Calculated properties

Compound  Symmetry  Case  Functional  Remark  Result  experimental value
rhombohedral ZrTi4Nb3N8  No. 160  pressure: 5 GPa  DFT-r2SCAN  -  atomic volume 10 Å3/atom  -
monoclinic MgVAsO6  No. 8  pressure: 4.5 GPa  optB88-vdW  -  atomic volume 11 Å3/atom  -
PbCdS2  P-6m2  on the lattice of PbCdSe2  DFT (LDA)  doubtful: a control may not isolate what it is meant to, or may not be quite as described  density of electronic states g(E) within roughly 0.2 eV on either side of the Fermi level 0.395 states/eV per atom  -
Zr6SiGeO16  C2  -  DFT-PBE  -  CBM effective mass 1.60 mₑ  -
alpha-BeCl2  -  (100) in-plane biaxial strain of +2%  MACE-MPA-0+D3(BJ) (machine-learned potential)  -  atomic volume 23 Å3/atom  unstrained BeCl2 (Ibam): volume 22.58 Å³/atom (diffraction)
monoclinic Sn8S7Se  No. 10  lattice parameters set to Pb8S7Se values  DFT-r2SCAN  -  mean nearest-neighbour (NN) spacing 2.882 Å; mean Sn-site bond distance (CN = 6) 3.002 Å  -
CoCu  Pmm2  -0.75% biaxial strain in the (001) plane  PET-OMat-S (machine-learned potential)  -  atomic volume 11 Å3/atom  -
8H-SiC  -  (0001) in-plane biaxial strain of -0.8%  GFN1-xTB (tight binding)  -  hole effective mass (harmonic mean over directions) 1.019 mₑ; energy relative to the unstrained structure 2.248 meV per atom; mean in-plane stress σ_∥ (positive = tensile) -4.044 GPa  unstrained SiC (α, P63mc): hole mass 1 m_e (weighted average)
monoclinic LiCrO2  No. 12  -  DFT-r2SCAN  -  atomic volume 9 Å3/atom  LiCrO2 (R-3m): volume 8.76 Å³/atom (diffraction)
tetragonal Mn3Co3Pt2  No. 99  +2.4% strain applied along the [110] axis  DFT-PBE  not the ground state  atomic volume 13 Å3/atom  -
tetragonal GeSnBr4  No. 129  -  GLLB-SC  -  computed bandgap energy 2.4 eV  -
tetragonal LaLuAl2O6  No. 121  -1% strain applied along the [110] axis  MACE-MPA-0 (machine-learned potential)  -  energy relative to the unstrained structure 0.808 meV per atom; uniaxial stress σ (positive in tension) -2.472 GPa  -
cubic Mg3CdS4  No. 215  -  HSE06@PBE  -  computed minimum direct band gap 3.592 eV  -
orthorhombic CoNiGeSi  No. 25  -  DFT-r2SCAN  -  unit cell dimension a 2.964 Å; b 3.360 Å; lattice parameter c 4.764 Å; ρ 7.643 g/cc; mean nearest-neighbour (NN) spacing 2.347 Å; shortest Co nearest-neighbour distance 2.368 Å  -
MoAl12  Im-3  -3% uniaxial strain along [111]  DFT-PBEsol  -  unit cell dimension a 7.506 Å; ρ 3.300 g/cc; mean nearest-neighbour (NN) spacing 2.706 Å; shortest Al nearest-neighbour distance 2.685 Å; largest Al–ligand distance in the first coordination shell 2.926 Å; average Poisson strain 0.875 %  unstrained MoAl12 (cubic, Im-3): a = 7.582 Å; unstrained MoAl12 (Im-3): density 3.28 g/cm³ (pycnometric)
trigonal Co2Ni2SiGe  No. 156  -  PET-OMat-S (machine-learned potential)  without LO-TO splitting  maximum zone-center phonon frequency (no LO-TO splitting) 363 1/cm  -
ThTe2I2  -  sheet  DFT-PBEsol  -  lowest ω_opt(Γ) (< 0 if imaginary) 29.74 1/cm  -
face-centered cubic Ti  -  -  DFT-r2SCAN  doubtful: it includes the strain energy of another functional's geometry  energy relative to hcp 73.23 meV per atom  -
orthorhombic InB2N3  No. 42  -  r2SCAN+rVV10  -  CBM effective mass 0.42 mₑ  -
trigonal IrRhNiAl3  No. 156  -  vdW-DF-C09  -  density of electronic states g(E) within roughly 0.2 eV on either side of the Fermi level 0.528 states/eV per atom  -
trigonal CuSbCl2I2  No. 156  pressure: 1 GPa  PBE+D3(BJ)  -  density of electronic states g(E) within roughly 0.2 eV on either side of the Fermi level 0.630 states/eV per atom  -
CuPt-type InGaP2  -  pressure: 1.5 GPa  AM05  -  computed minimum direct band gap 0.796 eV  Ga0.5In0.5P (CuPt-ordered, R3m) at ambient pressure: band gap 1.85 eV (298 K, ordered alloy, smallest gap observed)
pre-perovskite PbTiO3  I4/m  -1.5% biaxial strain in the (001) plane  DFT-PBE  -  strain component in the direction normal to (001) 0.788 %  -
hexagonal BaTiO3  No. 194  -  DFT-PBE  -  lowest ω_opt(Γ) (< 0 if imaginary) -161.9 1/cm  -
orthorhombic TiW2NbC4  No. 25  pressure: 5 GPa  revPBE  -  computed bandgap energy 0.0 eV  -
L10 PdPt  -  -  CHGNet 0.3.0 (machine-learned potential)  -  lowest ω_opt(Γ) (< 0 if imaginary) 82.73 1/cm  -
ZnCu2  I4/mmm  +2% biaxial strain in the (001) plane  revPBE  -  atomic volume 13 Å3/atom  -
CaSnCd2Se4  C2/m  at 12 GPa  DFT-PBE  -  unit cell dimension a 12.79 Å; b 3.996 Å; lattice parameter c 6.938 Å; ρ 6.658 g/cc; mean nearest-neighbour (NN) spacing 2.772 Å; mean Ca-site bond distance (CN = 6) 2.823 Å  -
rhombohedral Zn3Ga2O6  No. 160  -  DFT-PBE  -  enthalpy of formation -1.6 eV atom⁻¹  -
orthorhombic HfMoN2  No. 25  -  DFT-PBE  without LO-TO splitting  maximum zone-center phonon frequency (no LO-TO splitting) 604 1/cm  -
SrNiMnAs2  I-4m2  -  LAK  doubtful: it includes the strain energy of another functional's geometry  enthalpy of formation -0.7 eV atom⁻¹  -
hexagonal GeSnO4  No. 187  -  SevenNet-0 (machine-learned potential)  -  enthalpy of formation -1.4 eV atom⁻¹  -